First-principles data

| Crystal | Space group | System | Theory | Remark | Result | expt. |
|---|---|---|---|---|---|---|
| GaGeSiAs | R3m | - | r2SCAN | - | formation energy -0.19 eV per atom | - |
| PdCeGe | Pnma | - | r2SCAN | - | density 8.42 g/cm³; energy above competing phases 23 meV/atom; cohesive energy 4.95 eV/atom; states at Fermi level 1.07 per eV per atom | - |
| TaLiS2 | P63/mmc | temperature: 300 | Boltzmann equation in PET-MAD, on a structure that the potential relaxed and DFT didn't | - | mean lattice thermal conductivity at 300 K by the Boltzmann equation in a learned potential 7.05 W/(m K); lattice thermal conductivity in its best direction at 300 K by the Boltzmann equation in a learned potential 9.32 W/(m K); lattice thermal conductivity in its worst direction at 300 K by the Boltzmann equation in a learned potential 2.50 W/(m K); ratio of the best direction's lattice thermal conductivity to the worst's at 300 K by the Boltzmann equation in a learned potential 3.73; mean lattice thermal conductivity with one isotope of each element at 300 K by the Boltzmann equation in a learned potential 7.12 W/(m K); mean width of the phonons, as a share of their frequency, at 300 K by the Boltzmann equation in a learned potential 1.8 % | - |
| SnPtSm | Pnma | - | r2SCAN | 4f moments left out | magnetic moment 0.00 μB per atom | - |
| W2SrBa2O9 | P-1 | - | PBEsol | - | density 6.59 g/cm³ | - |
| Pb2V2O7 (lead(II) pyrovanadate) | P-1 | - | r2SCAN+rVV10 | - | theoretical band gap 2.21 eV | - |
| CsBF4 | F-43m | - | LDA | - | electronic permittivity 2.00; lowest optical vibration at Γ 63 cm⁻¹; highest vibration at Γ, with the longitudinal shift 1134 cm⁻¹; width of negative permittivity between 770 and 1250 cm⁻¹ 68 cm⁻¹ | - |
| KCd6P7O24 | P21/m | - | r2SCAN | - | volume 12.8 Å³ per atom | volume 12.64 Å³/atom (293 K, diffraction) |
| Pt2MgCaO6 | C2/m | - | r2SCAN | - | magnetic moment 0.00 μB per atom | - |
| Ir2UB2C | I4/mmm | - | r2SCAN | - | theoretical band gap 0.00 eV | - |
| CaGe3Sb3Te | P4/mmm | - | r2SCAN | the magnetic order is undecided | largest atomic moment 0.08 μB; magnetisation 0.02 T; size of the spin polarisation at Fermi level 3 %; lead of parallel spins over the best other order 1 meV per magnetic atom | - |
| TeO2 | P-421m | - | r2SCAN+rVV10 | - | lowest optical vibration at Γ 91 cm⁻¹; highest vibration at Γ, with the longitudinal shift 810 cm⁻¹; least principal static permittivity 3.88 | - |